DFT results

1. CuAu-ordered AsGa2Sb (#115): LDA (remark: doubtful) second-order elastic constant C44 45.16 GPa, Poisson's ratio (Voigt–Reuss–Hill average) 0.261, estimated Vickers hardness (empirical correlation) 5.412 GPa, vL (polycrystal) 4.450 km s⁻¹, transverse acoustic velocity vT in polycrystalline form 2.532 km s⁻¹, θD^el 286.7 K
2. HfO6PbSr2 (#225): PBE effective mass of electrons 0.31 m0
3. HfO8Sn3 (#111): SevenNet-l3i5 (machine-learned potential) formation energy from the elements -1.98 eV/atom
4. cubic diamond (carbon): rVV10 computed band gap 4.29 eV [measured: band gap = 5.5 eV (diamond, bulk)]
5. Al3PtRu4Ti2 (#160), [0001] axis strained uniaxially by +1.5%: r2SCAN a-axis lattice constant 4.266 Å, lattice constant c 26.59 Å, ρ_calc 9.226 g/cm³, average nearest-neighbor distance 2.592 Å, minimum first-shell distance around Ru 2.559 Å, distance from ruthenium to the furthest atom in its first coordination sphere 3.055 Å
6. Ga2TeSe, sheet: PBEsol (remark: without LO-TO splitting) highest-frequency Γ mode without LO–TO splitting 297 1/cm
7. HfSSe (#156): PBE+D3(BJ) second-order elastic constant C13 8.74 GPa, second-order elastic constant C33 44.51 GPa, second-order elastic constant C44 12.87 GPa, Poisson's ratio (Voigt–Reuss–Hill average) 0.210
8. Al3N7Sc4 (#166), (0001) biaxial strain, ε = -1.5%: PBEsol mean atomic volume 9.7 A^3/atom
9. Ge5Si9 (#8): PW91 effective mass of electrons 0.25 m0
10. AlAsIn2P2 (#156): r2SCAN hole eff. mass (directional harmonic avg.) 0.203 m0, isotropic shear modulus μ (Hill approximation) 36.75 GPa, E_VRH 93.88 GPa, second-order elastic constant C11 125.0 GPa, second-order elastic constant C12 45.07 GPa
11. titanium monosilicide (#65), [100] axis strained uniaxially by +2%: PBE a-axis lattice constant 3.730 Å, unit-cell parameter b 4.129 Å, lattice constant c 3.800 Å, ρ_calc 4.310 g/cm³, average nearest-neighbor distance 2.663 Å, minimum first-shell distance around Ti 2.663 Å [measured: unstrained TiSi (yeite, FeB type, Pnma): density = 4.24 g/cm³ (single crystal, calculated from EBSD cell and empirical formula)]
12. BiEu3P (#187): r2SCAN mean atomic volume 39.8 A^3/atom
13. CrNaSe2 (#166), (0001) biaxial strain, ε = +3%: LDA largest atomic spin magnetic moment 2.924 μ_B, strain energy 12.64 meV atom⁻¹, average in-plane stress (σxx + σyy)/2 (tensile > 0) 3.422 GPa [measured: unstrained CrNaSe2 (R-3m): ordered moment = 2.36 μB (for Cr, powder neutron diffraction)]
14. Al2BaO6Zr (#155), at 4.5 GPa: PBEsol a-axis lattice constant 5.312 Å, lattice constant c 12.99 Å, ρ_calc 5.940 g/cm³, average nearest-neighbor distance 1.982 Å, minimum first-shell distance around Al 1.860 Å, distance from aluminum to the furthest atom in its first coordination sphere 1.995 Å
15. Ga3InPSb3 (#160): r2SCAN computed band gap 0.00 eV
16. O6SnSr2Ti (#87), (001) biaxial strain, ε = -1.2%: MACE-MPA-0 (machine-learned potential) mean atomic volume 12.7 A^3/atom
17. Al4PAs3 (I-42m): PET-OMat-S (machine-learned potential) mean atomic volume 22.8 A^3/atom
18. CsF4Ga (#119): PBEsol (remark: doubtful) lowest q = 0 optical phonon frequency ν_opt (minus sign if imaginary) -52.62 1/cm
19. SnSSe (P-3m1): PBE0@PBE computed band gap 2.07 eV [measured: SnSSe (alloy, P-3m1): band gap = 1.59 eV (nanostructure, diffuse reflectance)]
20. Cd3MgO8Sn4 (#156): HSE06@PBE computed Eg (direct) 1.516 eV
21. HfO8V2W (#65), ferromagnetic order: LDA average DOS within approximately ±0.4 eV of the Fermi level 0.532 states/eV per atom, spin polarization near the Fermi level 74.41 %, largest atomic spin magnetic moment 1.443 μ_B
22. ClCsO3 (#31): PBE distance from chlorine to the furthest atom in its first coordination sphere 1.511 Å
23. Al3AsNP (#156): LDA (remark: without LO-TO splitting) highest-frequency Γ mode without LO–TO splitting 676 1/cm
24. MgO2Zn (#156): r2SCAN (remark: doubtful: it includes the strain energy of another functional's geometry) formation energy from the elements -2.25 eV/atom